DFT results

With optB88-vdW, we obtain for B3 zinc oxide a cell volume per atom of 12 Å^3/atom. Experimentally, ZnO (P63mc) has a volume of 11.80 Å³/atom (diffraction).
Calculations on Al4OsRu3 [Im-3m] with PET-OMAD-S (machine-learned potential) yield a bulk modulus of 213 GPa.
With PBE+D2, we obtain for 2H-YCuO2 a cell volume per atom of 15 Å^3/atom.
Calculations on AlB2N2P [I-4m2] (-1.2% biaxial strain in the (001) plane) with GGA-PBEsol yield an electron effective mass of 0.33 mₑ.
With GGA-PBEsol, we obtain for rorisite (CaFCl) (at 2 GPa) a minimum optical phonon frequency ω_min at the Γ point (imaginary modes negative) of 152.2 cm^-1, a mean κ_lat (T = 300 K) of 4.355 W/(m K), an in-plane (⊥ c) lattice thermal conductivity at 300 K of 5.114 W/(m K), a phonon thermal conductivity along the c-axis at 300 K of 2.836 W/(m K) and a κ_l,avg (300 K, no isotope scattering) of 4.422 W/(m K).
With GGA-PBEsol, we obtain for rock-salt NaCl [Fm-3m] (at 2 GPa) a hole effective mass m_h* harmonically averaged over directions of 1.165 mₑ.
Calculations on GaBaSiH [P3m1] with HSE06@PBE yield a calculated minimum direct band gap of 1.510 eV.
With GGA-PBE, we obtain for TlY [Pm-3m] (on the lattice of MgTl) a bulk modulus of 72 GPa.
Calculations on Ag [Fm-3m] (-2% biaxial strain in the (001) plane) with GGA-PBEsol yield an electrical resistivity at 300 K of 2 uOhm cm. As measured, unstrained Ag (Fm-3m) has a resistivity of 1.6 μΩ cm (300 K).
Calculations on zinc-blende aluminum phosphide (+3% biaxial strain in the (001) plane) with TPSS (remark: doubtful: the result may have an error that comes from the set-up or the analysis) yield an electron effective mass of 0.36 mₑ.
With MS2, we obtain for B2 PdMg (+1% biaxial strain in the (001) plane) (remark: doubtful) an average band velocity magnitude at E_F of 6.707 10⁵ m/s and an elastic strain energy of -4.922 meV per atom.
Calculations on L12 Pt3Ag [Pm-3m] with revTPSS (remark: doubtful: it includes the strain energy of another functional's geometry) yield an enthalpy of mixing ΔH_mix with respect to pure Fm-3m platinum and Fm-3m silver of 23.94 meV per atom.
With GW (G0W0@PBE), we obtain for CuAu-ordered InGaP2 [P-4m2] (+1% biaxial strain in the (001) plane) a calculated minimum direct band gap of 1.565 eV. Measurements on unstrained InGaP2 (alloy, F-43m) find a band gap of 1.9 eV (295 K).
Calculations on half-Heusler TiNiSn [F-43m] (at 5 GPa) with WC yield a calculated band-gap energy of 0.5 eV.
Calculations on InKSe2 [I4/mcm] with LDA yield a minimum optical phonon frequency ω_min at the Γ point (imaginary modes negative) of 63.15 cm^-1.
With GGA-PBEsol, we obtain for Be4SeS3 [P-43m] a cell volume per atom of 15 Å^3/atom.